According to HISS, Ti4TaCrC4 (P3m1) has a magnetization M of 0.27 Bohr magnetons per atom.
At the PBEsol+SOC level, ordered ZnVSe₁.₅S₁.₅ (Pm) shows a magnetization M of 0.21 Bohr magnetons per atom.
According to DFT (r2SCAN), NbTa3Co7Cu (P3m1) has a magnetization M of 0.82 Bohr magnetons per atom.
According to r2SCAN+rVV10, FeNiCl₆ (P3̄1m) has a magnetization M of 0.75 Bohr magnetons per atom.
According to PBEsol+SOC, Fe₂Ga₂Se₅ (P3̄m1) (in the unit cell of Fe₂Ga₂S₅) has a magnetization M of 0.65 Bohr magnetons per atom.
According to DFT (PBEsol), EuAuZn2Ge (I4mm) has a magnetization M of 1.36 Bohr magnetons per atom.
At the PBE0 level, BaFeSeO₆ (C2) (up-up-down-down magnetic structure) shows a magnetization M of 0.00 Bohr magnetons per atom.
At the rVV10 level, HfV₂SnS₈ (P2/m) shows a magnetization M of 0.15 Bohr magnetons per atom.
According to DFT (PBEsol), Fe₁₂Co₃Ni (Pm3̄m) has a magnetization M of 2.22 Bohr magnetons per atom.
At the DFT (PBEsol) level, Fe₄PtPd₃ (P4/mmm) shows a magnetization M of 1.62 Bohr magnetons per atom.
According to TASK, VSe (P6₃/mmc) (under biaxial strain of +2% in the (0001) plane, other dimensions fixed) (remark: not the ground state) has a magnetization M of 1.50 Bohr magnetons per atom.
According to rSCAN, LiFeBr₂I₂ (C2) (+1.5% isotropic strain within the (001) plane) has a magnetization M of 0.00 Bohr magnetons per atom.
At the DFT (PBEsol) level, GdCoGe3 (Pmn21) shows a magnetization M of 1.39 Bohr magnetons per atom.
At the TM level, Cs₄CrSnBr₁₂ (R3̄m) shows a magnetization M of 0.13 Bohr magnetons per atom.
According to SCAN+rVV10, Co₅Ge (P3̄m1) (pressurized to 10 GPa) has a magnetization M of 1.40 Bohr magnetons per atom.
At the WC level, Ni₅Pd (P4/mmm) (in the ferromagnetic phase) shows a magnetization M of 0.57 Bohr magnetons per atom.
According to DFT (PBEsol), GdAuGe (P63/mmc) has a magnetization M of 2.34 Bohr magnetons per atom.
According to PBEsol+SOC, ZrCuAl (Imma) (remark: doubtful: a missing or small moment may come from starting with too little spin, or none) has a magnetization M of 0.00 Bohr magnetons per atom.
According to hybrid DFT (HSE06), FePt3Ni2 (P1) (P1 order) has a magnetization M of 1.09 Bohr magnetons per atom.
At the hybrid DFT (HSE06) level, FeCo4Pt6Ni (Pmm2) (remark: doubtful: the cell isn't fully relaxed) shows a magnetization M of 1.34 Bohr magnetons per atom.
At the DFT (PBEsol) level, Fe₄Ir₂GaSi (P4̄m2) shows a magnetization M of 1.18 Bohr magnetons per atom.
According to DFT (r2SCAN), Zr8FeCoZn2 (I4/mmm) has a magnetization M of 0.15 Bohr magnetons per atom.
At the DFT (r2SCAN) level, RhCo₅Ni₄ (P3m1) shows a magnetization M of 1.28 Bohr magnetons per atom.
At the MS2 level, MnPd2Sn (Fm-3m) shows a magnetization M of 1.08 Bohr magnetons per atom. Experiment gives it a saturation moment per atom of 1.06 μB (L21, spontaneous magnetisation at 4.2 or 5 K).
According to HSEsol, MnCrB₈ (P2/m) has a magnetization M of 0.08 Bohr magnetons per atom.
At the DFT (LDA) level, CoPd (Pmma) (+1.5% isotropic strain within the (001) plane) shows a magnetization M of 1.10 Bohr magnetons per atom. When unstrained CoPd (phase not stated) is measured, the saturation moment per atom is 1.16 μB.
At the HSEsol level, Fe6Mg2SnPb3 (Imm2) (at 9 GPa) shows a magnetization M of 1.25 Bohr magnetons per atom.
At the DFT (PBEsol) level, Co₆VSi₄ (P6̄m2) (in the unit cell of Co₆ZrSi₄) shows a magnetization M of 0.20 Bohr magnetons per atom.
At the PBEsol+U level, alpha-MnSO₄ (-3.6% isotropic strain within the (001) plane) shows a magnetization M of 0.83 Bohr magnetons per atom.
At the PBEsol+SOC level, Ta₅Mn₄Co (P4/mmm) shows a magnetization M of 0.15 Bohr magnetons per atom.
At the DFT (LDA) level, HfFe2 (Fd-3m) (spins parallel) shows a magnetization M of 0.87 Bohr magnetons per atom. As measured, HfFe2 (Fd-3m) has a net moment of 1.12 μB/atom (at 4.2 K).
At the OFR2 level, Mn3Fe3Pt2Ni4 (P2/m) shows a magnetization M of 1.87 Bohr magnetons per atom.